Calculated properties

We ran PBE+D3(BJ) on substitutional P on the S site (P(S)) (next to 3 Mo) in MoVS4 (P-6m2) (1 of 16 replaced) and found that its a-axis length is 3.154 Å, its unit cell dimension c is 11.61 Å, its average distance from the dopant site to its 3 nearest neighbors is 2.417 Å and its change in average atomic volume is -1.149 %.

When the (11-20) surface plane of Be2BiI (P3m1) (8.2-Å-thick slab) is calculated with r2SCAN meta-GGA (remark: doubtful: it includes the strain energy of another functional's geometry), the specific surface energy is 0.15 J m⁻².

We ran DFT (PBE) on the (1 0 0) surface plane of LaIrSi3 (I4mm) (8.5-Å-thick slab) and found that its electronic density of states near the Fermi level (within about 0.2 eV) is 0.468 states/eV per atom.

We ran DFT-LDA on the (010) surface of C54 TiSi2 (Fddd) (10.2 Å film) and found that its mean NN distance is 2.488 Å, its film thickness measured between the outermost atomic centers is 9.195 Å and its shortest interatomic distance is 2.466 Å.

When Li substituting for Ag in AgCuAl2 (P4mm) (1 in 8) is calculated with DFT (PBEsol), the ΔE_sub is -0.47 eV.

We ran HSE06@PBE on a sheet of Ge2Bi3SbTe8 (Pm) (2 layers) (remark: doubtful) and found that its electron affinity χ is 4.04 eV.

We ran DFT-LDA on the (1 1 0) surface plane of Cu (3.8-Å-thick slab) (remark: doubtful: it includes the strain energy of another functional's geometry) and found that its specific surface energy is 2.08 J m⁻². Experimentally, Cu (Fm-3m) has a mean surface energy of 1.78 J/m².

When the (1 1 0) surface plane of zinc blende ZnS (F-43m) (3.8-Å-thick slab) is calculated with r2SCAN meta-GGA, the specific surface energy is 0.44 J m⁻².

We ran DFT (PBEsol) on the (10-10) surface plane of wurtzite ZnTe (7.4-Å-thick slab) and found that its E_vac − E_VBM is 5.20 eV. In the lab, ZnTe (phase not stated) shows an ionisation energy of 5.76 eV (photothreshold).

When YGa2ScN4 (P-42m) is calculated with MACE-MPA-0 (machine-learned potential), the volume per atom is 14.1 Å³/atom.

When HfTiSi2O8 (Imm2) is calculated with DFT (PBEsol), the formation enthalpy is -2.96 eV atom⁻¹.

We ran DFT (PBE) on In2GaAlP4 (Pmm2) and found that its GH is 38.69 GPa, its Hill Young's modulus EH is 97.78 GPa, its ν_VRH is 0.263, its estimated Vickers hardness (empirical correlation) is 5.843 GPa, its longitudinal sound velocity vl (polycrystalline) is 5.502 km s⁻¹ and its speed of sound (shear waves, polycrystal) is 3.118 km s⁻¹.

We ran r2SCAN meta-GGA on a neutral Li interstitial in SnGeSi14 (P-42m) (32-atom cell) and found that its calculated largest energy gap near the Fermi level is 0.464 eV and its calculated electronic gap between occupied and empty levels is 0.000 eV.

When a neutral Mo antisite on the Se site (Mo(Se)) (site 1 of 3) in Mo2Se3Te (P3m1) (periodic cell with 24 atoms) is calculated with rev-vdW-DF2, the net μ_spin per cell is 2.002 μB and the maximum local spin moment is 1.459 μB.

When TaW2ZrSe5S3 (Pm) is calculated with DFT-LDA (remark: doubtful: it includes the strain energy of another functional's geometry), the alloy formation enthalpy from the Pmm2 parent compounds TaW2ZrS8 and TaW2ZrSe8 is 1.724 meV per atom.

We ran DFT (PBE) on the (0 0 1) surface plane of monoclinic HfO2 (10.5-Å-thick slab) and found that its electron affinity χ is 2.89 eV. Measurements on HfO2 (phase not stated) find an electron affinity of 2.5 eV.

We ran DFT (PBEsol) on Ba2TiNbS6 (P-3m1) and found that its formation enthalpy is -1.67 eV atom⁻¹.

We ran DFT (PBEsol) on Cd2HgZnS4 (Amm2) and found that its formation enthalpy is -0.53 eV atom⁻¹.

We ran DFT (PBE) on the (1 0 0) surface plane of LaNiGa2 (Cmmm) (8.5-Å-thick slab) and found that its mean NN distance is 2.592 Å, its film thickness measured between the outermost atomic centers is 6.726 Å and its shortest interatomic distance is 2.397 Å.

When the (100) surface of In3Ga2As5 (Imm2) (8.4 Å film) is calculated with SevenNet-l3i5 (machine-learned potential), the specific surface energy is 0.45 J m⁻².

When a (11-20)-oriented film of CoPt (film thickness ~8 Å, {110}-oriented with respect to the parent cubic axes, Ni in place of the outermost Co) is calculated with optB88-vdW, the calculated bandgap energy is 0.00 eV.

When the (0 0 1) surface plane of CsI3 (Pnma) (10.1-Å-thick slab) is calculated with optB88-vdW, the electron affinity χ is 4.56 eV.

We ran LAK on a freestanding sheet of Pb4S3O (remark: doubtful: it includes the strain energy of another functional's geometry) and found that its mixing energy relative to isostructural PbO and PbS sheets is 113.8 meV per atom.

We ran PW91 on the (0 1 0) surface plane of MgHf2O5 (Cmcm) (10.4-Å-thick slab) and found that its E_vac − E_VBM is 7.27 eV.

When CoIrNi2Si4 (P21/m) is calculated with r2SCAN meta-GGA, the electronic density of states near the Fermi level (within about 0.4 eV) is 0.309 states/eV per atom.

We ran DFT (PBEsol) on Nb2CN (P-3m1) and found that its calculated bandgap energy is 0.00 eV.

We ran optB86b-vdW on a neutral Y antisite on the Nb site (Y(Nb)) in fergusonite YNbO4 (C2/c) (pure-element reservoirs, 24-atom supercell) (remark: doubtful: it includes the strain energy of another functional's geometry) and found that its defect formation energy is 3.50 eV.

We ran r2SCAN+D3(BJ) on In2AsSb (P-4m2) and found that its calculated bandgap energy is 0.00 eV. Experiment gives InAs0.50Sb0.50 (alloy, zinc blende, F-43m) a band gap of 0.11 eV (film, 5 K, magneto-infrared transmission).

When In2NP (P3m1) is calculated with DFT (PBEsol), the volume per atom is 20.1 Å³/atom.

We ran HSE06@PBE on a freestanding sheet of HfZrS4 (C2/m) (number of layers: 1) and found that its E_vac − E_VBM is 6.96 eV.

When the (1 1 0) surface plane of Ti2VC2N (I4mm) (4.2-Å-thick slab) is calculated with DFT (PBEsol), the electronic density of states near the Fermi level (within about 0.2 eV) is 0.485 states/eV per atom.

We ran DFT (PBEsol) on the (0 0 1) surface plane of FeSi-type RhSi (9.4-Å-thick slab) and found that its work function is 4.62 eV.